DFT results

Fe2Ir5Ni2, film with its surfaces parallel to the (001) planes, thickness ≈ 11 Å, indices referred to the ordered cell, Cu substituted for the outermost Fe / vdW-DF-C09 / calculated band gap 0.00 eV
VRh2Ga (I4/mmm), neutral V vacancy, 32-atom cell / vdW-DF2 / density of states within about 0.4 eV of the Fermi level 0.811 states/eV per atom / net spin moment of the cell 0.001 μB / largest spin moment on one atom 0.001 μB
Cd2Hg2S3Se (Pm, no. 6), P_Se defect, 1 of 4 replaced / r2SCAN / lattice constant a 5.970 Å / lattice constant b 4.192 Å / lattice constant c 8.396 Å / mean distance from the doped site to its 4 nearest neighbours 2.462 Å / change in volume per atom -0.974 %
MoW3Pt8 (Immm, no. 71) / r2SCAN / mean distance from W to its 14 nearest neighbours 2.871 Å
(10-10) ScPd2Ga surface (P6_3/mmc, no. 194), film 11.1 angstroms in thickness / HSE06 / work function 3.72 eV
(11-20) Ba2Zn2O2SeTe surface (P3m1, no. 156), film 8.4 angstroms in thickness / HISS+SOC / electron affinity 1.64 eV
orthorhombic CaTiO3 (Pnma), V substituting for Ti, 1 in 8 / HSE06 (remark: doubtful) / calculated widest gap near the Fermi level 2.538 eV; vs lab value: undoped CaTiO3 (orthorhombic perovskite, Pnma): band gap 3.5 eV
(100) Sc2Al3Ge2 surface (C2/m, no. 12), film 14.4 angstroms in thickness / PBEsol / work function 4.04 eV
Cd2SeTe (Pmc2_1, no. 26) / GW (G0W0 from r2SCAN) / calculated widest gap near the Fermi level 1.266 eV / calculated gap between filled and empty levels 1.266 eV
langasite-type Pb3Mn3P2TeO14, Te_Pb⁰ defect, 46-atom host supercell / HSE06 (remark: not the ground state) / calculated widest gap near the Fermi level 2.961 eV / calculated gap between filled and empty levels 2.961 eV / net spin moment of the cell 30 μB / largest spin moment on one atom 4.315 μB
LaRuPdSi2 (I-4m2, no. 119), Y_La defect, 1 of 9 replaced / HSE06 / substitution energy -0.20 eV
cubic BaSnO3 (Pm-3m), Ag substituting for Sn, 1 in 7 / optB88-vdW (remark: doubtful: it includes the strain energy of another functional's geometry) / substitution energy 6.12 eV
(010) CaPtAl surface (Pbcm, no. 57), film 3.8 angstroms in thickness / HSE06 / calculated band gap 0.00 eV
Nb2WSiGe5 (C2, no. 5) / AM05 (remark: doubtful: it includes the strain energy of another functional's geometry) / energy of mixing from Nb2WSi6 and Nb2WGe6 in the C222 structure 10.39 meV/atom
SrAg2Te2 (C2/c), (010) surface, 8.8 Å film / r2SCAN / electron affinity 2.33 eV
(010) Au7Zn2Ga2 surface (Imm2, no. 44), film 12.4 angstroms in thickness / HISS / calculated band gap 0.00 eV